Computed values

When HfZrO$_4$ (hafnium zirconate) in I4$_1$/a is calculated with r2SCANh, the calculated widest gap near the Fermi level is 5.748 eV and the calculated gap between filled and empty levels is 5.748 eV. When MgCd2SeTe2 in P3m1 is calculated with r²SCAN, the lattice constant a is 4.517 Å and the lattice constant c is 11.00 Å. When ScInN$_2$ in P4/mmm is calculated with r²SCAN, the shear modulus (Hill average) is 126.5 GPa, the Young's modulus (Hill average) is 313.1 GPa, the energy of mixing from ScN and InN in the Fm-3m structure is 62.60 meV/atom, the Poisson's ratio (Hill average) is 0.237, the longitudinal speed of sound in a polycrystal is 7.531 km/s and the transverse speed of sound in a polycrystal is 4.422 km/s. When Mn substituting for Cu (next to 4 Cu and 8 Ni) in Cu3Ni5 in I4/mmm (8.33% Mn) is calculated with PBE (remark: doubtful), the density of states within about 0.4 eV of the Fermi level is 1.175 states/eV per atom and the spin polarisation near the Fermi level is -37.08 %. When a S atom occupying a Cl lattice site (SCl) in BaPCl in Cc (-3% biaxial strain in the (001) plane (indexed on the ordered cell), 25% S doping) is calculated with PBE (remark: doubtful), the net spin moment of the cell is 0.368 μB and the largest spin moment on one atom is 0.078 μB. When a Nb atom occupying a Hf lattice site (NbHf) (site 2 of 2) in Hf$_3$ZrC$_4$ in R$\bar{3}$m (substituted fraction x = 1/12) is calculated with MACE-MPA-0 (machine-learned potential), the substitution energy is 0.87 eV. When Sc$_2$GaPO$_7$ in Cm is calculated with SevenNet-0 (machine-learned potential), the volume is 12.6 Å³ per atom. We ran SevenNet-l3i5 (machine-learned potential) on the (001) surface of Ba2HfO4 in I4/mmm (13.5 Å film) and found that its surface energy is 0.47 J/m². We ran r²SCAN on the GeSiO$_4$(0 1 0) surface in Cmmm (film 12.3 angstroms in thickness) and found that its surface energy is 1.23 J/m². We ran PBEsol on a neutral vacancy on the Sn sublattice (VSn) in Hf$_2$CSn MAX phase (32 atoms per supercell, pure elements as reference) (remark: doubtful) and found that its defect formation energy is 2.72 eV. When Rb$_2$FBr in P4/mbm is calculated with r²SCAN, the energy of formation is -2.39 eV per atom. We ran PBEsol on an atomically thin sheet of ZrSnS$_2$Se$_2$ (remark: doubtful: the k-mesh, or the interpolation on it, may be too coarse) and found that its work function is 6.00 eV. When the (110) surface of Ge2N2O in Cmc21 (14.8 Å film) is calculated with HSE06@PBE, the ionization potential is 7.54 eV. We ran PET-MAD-S 1.6 (machine-learned potential) on Zn3SeTe2 in P3m1 and found that its lowest optical phonon at the zone centre (negative if imaginary) is 43.15 cm⁻¹. When the SnSiO$_4$(0 1 0) surface in Cmmm (film 9.7 angstroms in thickness) is calculated with PBE0@PBE, the ionization potential is 8.69 eV. We ran optB86b-vdW on TaW$_3$S$_8$ in Cm (remark: doubtful) and found that its density of states within about 0.4 eV of the Fermi level is 0.231 states/eV per atom. We ran LDA on a neutral Li interstitial in WO3 in Pm-3m (32-atom cell) and found that its calculated widest gap near the Fermi level is 0.551 eV and its calculated gap between filled and empty levels is 0.000 eV. Experiment gives WO3 (P21/c) a band gap of 2.6 eV (n-type). When a neutral Al vacancy in MnNiAl2 in P4/mmm (32-atom cell, from the pure elements) is calculated with MACE-MPA-0 (machine-learned potential), the defect formation energy is 2.62 eV. When CdHg$_2$Zn$_5$S$_8$ in Pm is calculated with LDA, the energy of formation is -0.68 eV per atom. When a neutral Ge vacancy in MgGeN2 in P3m1 (under +2% of biaxial strain in the (0001) plane (on the ordered crystal's own axes), 36-atom cell) is calculated with PBEsol, the calculated widest gap near the Fermi level is 0.370 eV and the calculated gap between filled and empty levels is 0.000 eV. In the lab, MgGeN2 (Pna21) shows a band gap of 4.28 eV (film, optical transmittance). We ran r²SCAN on Ag$_{12}$Sn$_3$Sb in Pmm2 and found that its energy of formation is 0.02 eV per atom. We ran PET-OMAD-S (machine-learned potential) on α-diplatinum silicide (remark: doubtful) and found that its energy of formation is -0.75 eV per atom. Experimentally, it has a formation enthalpy of -0.64 eV/atom (298.15 K, calorimetry). We ran r²SCAN on the Pt$_2$SeTe$_3$(0 1 0) surface in Cm (film 6.0 angstroms in thickness) and found that its work function is 5.08 eV. When the CuPt-ordered InGaSb$_2$(11$\bar{2}$0) surface (film 9.1 angstroms in thickness) is calculated with AM05, the ionization potential is 4.45 eV. We ran PBE on the YPb$_2$TaO$_6$(0 1 0) surface in Amm2 (film 9.3 angstroms in thickness) and found that its mean distance to the nearest neighbour is 2.061 Å, its distance between the film's outermost nuclei is 8.581 Å and its shortest distance between two atoms is 1.787 Å. We ran PBEsol on Cu$_2$InGaO$_4$ in P$\bar{3}$m1 (remark: doubtful) and found that its mean electronic relative permittivity is 5.723. We ran MACE-MPA-0 (machine-learned potential) on the (010) surface of SnGe2C3 in Imm2 (10.0 Å film, hydrogen-capped) and found that its surface energy relative to the bulk and H2 molecules is -0.646 J/m². When a neutral vacancy on the N sublattice (VN) in TaN (tantalum(III) nitride) in P$\bar{6}$m2 (biaxially strained by -2.4% in the (0001) plane, cell of 36 atoms) is calculated with r²SCAN, the density of states within about 0.4 eV of the Fermi level is 0.143 states/eV per atom. When the (100) surface of FeCoPd in I4mm (5.8 Å film) is calculated with PBEsol (remark: doubtful: it includes the strain energy of another functional's geometry), the surface energy is 1.97 J/m². We ran PBEsol on a neutral O vacancy (site 4 of 8) in Ga2Al2GeO8 in Cm (26-atom cell, from the pure elements) and found that its defect formation energy is 5.27 eV. We ran PBE+D2 on Si$_4$Ge$_3$C in P$\bar{4}$3m and found that its energy of formation is 0.19 eV per atom. When a neutral vacancy on the Zn sublattice (VZn) in CdZnO$_2$ in Cm (36-atom supercell, +3% in-plane biaxial strain, (10$\bar{1}$0)-oriented in the ordered crystal's frame) is calculated with PBE, the mean outward shift of the defect site's first shell of neighbours is 0.451 Å and the largest shift of a host atom is 0.492 Å.